First-principles data

ordered In₀.₂Ga₀.₈Sb in Cm, no. 8 by revPBE0 -> calculated direct band gap 1.050 eV
CS₂ in P4₂/mnm, no. 136 by LDA -> calculated direct band gap 2.519 eV
Mg₄Sn₃S₇ in Imm2, no. 44, at 2 GPa by HSE06 -> calculated direct band gap 1.044 eV
GaAl₃SbAs₃ in P3m1, no. 156 by PBE0 -> calculated direct band gap 1.368 eV
Ca₃GeO₅ in P4̄3m, no. 215, -1.5% biaxial strain in the (001) plane by rSCAN -> calculated direct band gap 3.238 eV
C₁₀H₉BrClNO₂ in P2₁, no. 4, at 2 GPa by LDA -> calculated direct band gap 3.682 eV
CdBr2, sheet, on the lattice of CdCl2 by PBEsol -> calculated direct band gap 3.311 eV
C10ZnMn2O10 in P-1 by CAM-B3LYP -> calculated direct band gap 7.231 eV
Ag6AsPS6 in R3, at 1 GPa by HSE06@PBE -> calculated direct band gap 2.461 eV
GaB₂P₃ in Imm2, no. 44 by CAM-B3LYP -> calculated direct band gap 4.505 eV
NiAs-type MgTe, +3% biaxial strain in the (0001) plane by LDA (VWN) -> calculated direct band gap 1.081 eV; vs experiment: unstrained MgTe (F-43m): band gap 3.67 eV (2 K)
MgAs₂O₆ in P4̄2₁m, no. 113 by B1WC -> calculated direct band gap 1.752 eV
Ba2Al2O5 in P4/mmm by LDA -> calculated direct band gap 1.095 eV
MgCdHg₄S₆ in Cm, no. 8 by vdW-DF3-opt2 -> calculated direct band gap 0.277 eV
In₂Al₃P₃S₃ in Pmm2, no. 25 by r2SCAN -> calculated direct band gap 1.792 eV
C₇H₉NO₂S in P1, no. 1 by HSE06+D3 -> calculated direct band gap 5.217 eV
CdInGaGeN₄ in I4̄, no. 82, -3% uniaxial strain along [100] by LAK -> calculated direct band gap 1.394 eV
NaGaSbH in P6₃mc, no. 186 by HSE06 -> calculated direct band gap 1.775 eV, median of the energy distribution of optical transitions 4.162 eV
C₄H₈N₃O₄As in P1, no. 1, at 2 GPa by rev-vdW-DF2 -> calculated direct band gap 3.323 eV
YP₅ in P2₁/m, no. 11 by HSE06 -> calculated direct band gap 1.377 eV
BeCuGaS₃ in Cc, no. 9, on the lattice of BeCuGaSe3 by PBEsol -> calculated direct band gap 0.784 eV
BaSrHfS₄ in Cmmm, no. 65, -0.5% biaxial strain in the (001) plane by HSE06 -> calculated direct band gap 1.489 eV, strain energy E_s 0.455 meV/atom, half-trace of the in-plane stress tensor (compression negative) -0.548 GPa
CGa₄Cl₆O in R3m, no. 160 by LDA -> calculated direct band gap 2.543 eV
C6H4ClNO2 in P1 by HSE06+D3(BJ) -> calculated direct band gap 4.633 eV